Computed values

Within r²SCAN, RhGa8 in I4/mcm is found to have an E_f of -0.17 eV atom⁻¹.

Within r2SCAN+rVV10, LiPtTe in F-43m is found to have an E_f of -0.65 eV atom⁻¹.

IrNi5 in C2/m was studied in r²SCAN, where its E_f equals 0.01 eV atom⁻¹.

Within r²SCAN, C2NO2Tm6 in P-3m1 is found to have an E_f of -1.88 eV atom⁻¹.

Within r2SCANh, Ag3CuMg4Sb4 in I-4m2 is found to have an E_f of -0.30 eV atom⁻¹.

SnAs in P63/mmc was studied in r2SCAN+rVV10, where its E_f equals -0.06 eV atom⁻¹.

Within GGA-PBEsol, Ti3ZnN in Pm-3m is found to have an E_f of -0.98 eV atom⁻¹.

Fe4Mn3Si3V2 in Imm2 was studied in r²SCAN, where its E_f equals -0.33 eV atom⁻¹.

Within r²SCAN, MnNiAs in P4/nmm is found to have an E_f of -0.41 eV atom⁻¹.

rhombohedral BiI3 in R-3 was studied in r2SCAN+rVV10, where its E_f equals -0.51 eV atom⁻¹. Measurements on it find a formation enthalpy of -150.6 kJ/mol (trigonal, D0_5 type, 298.15 K).

CsF5GaLi in C2/c was studied in r2SCAN+rVV10, where its E_f equals -3.09 eV atom⁻¹.

Within rev-vdW-DF2, GeSe in Cmcm is found to have an E_f of -0.24 eV atom⁻¹. As measured, GeSe (Pnma) has a formation enthalpy of -50.3 kJ/mol, or -0.26066 eV/atom (298.15 K).

Within r²SCAN, NaO2Ta in R3m is found to have an E_f of -2.41 eV atom⁻¹.

Within r²SCAN, V3Ru5CuGe in Cm is found to have an E_f of -0.32 eV atom⁻¹.

Within r²SCAN, CaO11V4 in C2/m is found to have an E_f of -2.61 eV atom⁻¹.

Within r²SCAN, Mo2O14RbV3 in Cm is found to have an E_f of -2.29 eV atom⁻¹.

InLiS2 in R-3m was studied in r²SCAN, where its E_f equals -1.09 eV atom⁻¹.

Within GGA-PBEsol, C4CoSc3 in Immm is found to have an E_f of -0.54 eV atom⁻¹.

Within r2SCANh, F3KOTi in Ama2 is found to have an E_f of -3.46 eV atom⁻¹.

Within HSEsol, Ba3OSn in P6_3/mmc is found to have an E_f of -1.53 eV atom⁻¹.

stumpflite (PtSb) was studied in r²SCAN, where its E_f equals -0.43 eV atom⁻¹. Measurements on PtSb (P63/mmc) find a formation enthalpy of -105 kJ/mol (298.15 K, direct synthesis calorimetry).

FeSb2 in Pnnm was studied in r²SCAN, where its E_f equals 0.07 eV atom⁻¹. Measurements on it find a formation enthalpy of -15.1 kJ/mol (298 K).

Within r2SCAN+rVV10, LiO2Sb in Pbcn is found to have an E_f of -1.77 eV atom⁻¹.

NbO5U in C2/m was studied in r²SCAN, where its E_f equals -3.17 eV atom⁻¹.